Computed values

HSEsol predicts that Cu2HgO4 (space group I41/a) has a calculated max. energy gap near E_F of 1.684 eV and a calculated energy separation between the highest filled and lowest empty states of 1.684 eV. HSEsol gives Mn substituting for Si in Mg2SiO4 (space group Cmc21) (1 in 6) a calculated max. energy gap near E_F of 3.783 eV, a calculated energy separation between the highest filled and lowest empty states of 3.783 eV, a total spin moment m_s of the cell of 3 Bohr magnetons and a largest local spin magnetic moment μ_spin of 2.662 Bohr magnetons. As measured, undoped Mg2SiO4 (forsterite, Pnma) has a band gap of 8.8 eV (298 K, approximate value). LDA gives Cd3HgS3Se (space group Cm) a calculated max. energy gap near E_F of 0.440 eV and a calculated energy separation between the highest filled and lowest empty states of 0.440 eV. HSE06 gives a Se-for-Si substitution in magnesium metasilicate post-perovskite (space group Cmcm) (25% Se doping) a calculated max. energy gap near E_F of 3.077 eV and a calculated energy separation between the highest filled and lowest empty states of 3.077 eV. In the lab, undoped MgSiO3 (enstatite, Pbca) shows a band gap of 8.8 eV (300 K, normal-incidence specular reflectance). LAK predicts that Hg substituting for B (site 1 of 5) in MgB7 (space group Imma) (1 in 28) has a calculated max. energy gap near E_F of 0.919 eV and a calculated energy separation between the highest filled and lowest empty states of 0.000 eV. In the lab, undoped MgB7 (Imma) shows a band gap of 1.9 eV (single crystal, UV-vis spectroscopy). DD-PBE0 gives a Te-for-Br substitution in BrClLi2 (space group P-4m2) (1-in-8 replacement) a calculated max. energy gap near E_F of 3.233 eV, a calculated energy separation between the highest filled and lowest empty states of 2.646 eV, a total spin moment m_s of the cell of 1 Bohr magnetons and a largest local spin magnetic moment μ_spin of 0.572 Bohr magnetons. HSE06 gives BiCsF6Rb2 (space group R3) a calculated max. energy gap near E_F of 6.201 eV and a calculated energy separation between the highest filled and lowest empty states of 6.201 eV. HSE06 gives AsIn4PSb2 (space group I-42m) a calculated max. energy gap near E_F of 0.216 eV and a calculated energy separation between the highest filled and lowest empty states of 0.216 eV. HSE12s predicts that a neutral interstitial O atom in hafnium(IV) sulfide (space group Fd-3m) (supercell of 24 atoms) has a calculated max. energy gap near E_F of 1.703 eV and a calculated energy separation between the highest filled and lowest empty states of 1.703 eV. In the lab, undoped HfS2 (phase not stated) shows a band gap of 2.0 eV (bulk). HSE06 predicts that ClCuIn2Se3 (space group P1) has a calculated max. energy gap near E_F of 1.656 eV and a calculated energy separation between the highest filled and lowest empty states of 1.656 eV. DD-r²SCANH predicts that a neutral Ba vacancy in BaSrNCl (space group R3m) (28-atom cell) (remark: doubtful) has a calculated max. energy gap near E_F of 1.522 eV. HSE06@PBE gives a neutral F vacancy (3-fold site) in K3SiF7 (space group P4/mbm) (44-atom cell) a calculated max. energy gap near E_F of 4.600 eV, a calculated energy separation between the highest filled and lowest empty states of 2.848 eV, a total spin moment m_s of the cell of 1 Bohr magnetons and a largest local spin magnetic moment μ_spin of 0.234 Bohr magnetons.